Simulation summary

1. K₂Ag₂GeSe₄(010) surface [Fddd], 10.2 Å thick film: rSCAN electron affinity (EA) 3.59 eV
2. MgPb₄S₄Se(100) surface [Imm2], 4.1 Å thick film: HSE electron affinity (EA) 2.70 eV
3. Na₂AgAsS₄(100) surface [I4̄], 7.0 Å thick film: LDA electron affinity (EA) 4.33 eV
4. SnSe₃(100) surface [P2₁/m], 5.6 Å thick film: HSE electron affinity (EA) 4.20 eV
5. Al₂GeS(110) surface [I4̄2d], 9.9 Å thick film: LDA electron affinity (EA) 4.61 eV
6. SrGaAlSe₄(101) surface [P4/nbm], 7.2 Å thick film: HSE electron affinity (EA) 3.37 eV
7. Ga4AlN3P2 [C2], (100) surface, 15.4 Å film: GGA-PBEsol electron affinity (EA) 4.82 eV
8. Tl₂ZnSiTe₄(100) surface [I4̄2m], 12.5 Å thick film: GGA-PBEsol electron affinity (EA) 4.63 eV
9. Ga₅P₂Sb₃(112̄0) surface [R3m], 6.2 Å thick film: GGA-PBEsol electron affinity (EA) 4.79 eV
10. Cs₂TeI₄(101) surface [I4/mmm], 12.9 Å thick film: HISS electron affinity (EA) 2.97 eV
11. InSb₃STe₅ [Cm], atomically thin sheet, 3L: HISS (remark: doubtful) electron affinity (EA) 4.87 eV
12. α-cristobalite silica(001) surface [P4₁2₁2], 12.3 Å thick film: GGA-PBEsol electron affinity (EA) 4.36 eV; vs experiment: SiO2 (amorphous): electron affinity 0.9 eV (298 K)
13. AcHO₂(100) surface [P2₁/m], 8.7 Å thick film: LDA electron affinity (EA) 1.89 eV
14. CsLuTe₂(112̄0) surface [R3̄m], 4.4 Å thick film: GGA-PBEsol electron affinity (EA) 2.67 eV
15. hexagonal YH₃O₃(0001) surface, 8.7 Å thick film: GGA-PBEsol electron affinity (EA) 1.50 eV
16. Rb₂NaIrBr₆(101̄0) surface [P3̄m1], 12.7 Å thick film: r2SCAN+SOC electron affinity (EA) 2.99 eV
17. Mn₂NiO₈, Tc at the Mn position in a sheet, 1 in every 6 substituted: HSE12 electron affinity (EA) 6.19 eV
18. MgCuP(110) surface [F4̄3m], 6.1 Å thick film: TASK electron affinity (EA) 2.74 eV
19. Cs₃BAs₂(110) surface [C2/c], 13.5 Å thick film: LDA electron affinity (EA) 1.60 eV
20. GeS, sheet: r2SCAN+rVV10 (remark: doubtful) electron affinity (EA) 3.92 eV
21. AgBSe2, neutral Se vacancy (4-fold site) in a sheet, 32-atom cell: LDA (remark: doubtful) electron affinity (EA) 4.34 eV
22. germanium selenide [R3̄m], atomically thin sheet, layer count 1: rVV10 (remark: doubtful) electron affinity (EA) 3.47 eV; vs experiment: GeSe (Pnma): electron affinity 4.27 eV (ionisation energy less the band gap)
23. SbAsO₃, neutral vacant Sb site in a sheet, 30-atom simulation cell: MGGAC (remark: doubtful) electron affinity (EA) 5.73 eV
24. Sr₃In₂P₄(001) surface [Pnnm], 8.6 Å thick film: GGA-PBEsol electron affinity (EA) 3.22 eV
25. barium indate(001) surface [C2/m], 17.8 Å thick film: HSE electron affinity (EA) 3.21 eV
26. K₂TlCl₃(001) surface [Immm], 20.0 Å thick film: HSE electron affinity (EA) 1.03 eV
27. In₂Ga₂S₃Se, atomically thin sheet: HSE06@PBE (remark: doubtful) electron affinity (EA) 4.04 eV
28. GdLuO₃(001) surface [Pnma], 5.6 Å thick film: HSE electron affinity (EA) 2.18 eV
29. titanium dichloride [R3m], atomically thin sheet, 3L: LDA electron affinity (EA) 3.62 eV
30. MgCdZnS₃(010) surface [Imm2], 7.9 Å thick film: HSE electron affinity (EA) 3.44 eV
31. BiSF(112̄0) surface [P6₃mc], 6.0 Å thick film: r2SCAN+rVV10 electron affinity (EA) 3.26 eV
32. Hf4ZrS8Te2, neutral Zr-on-Hf antisite (5-fold site) in a sheet, 30-atom cell: LDA electron affinity (EA) 5.29 eV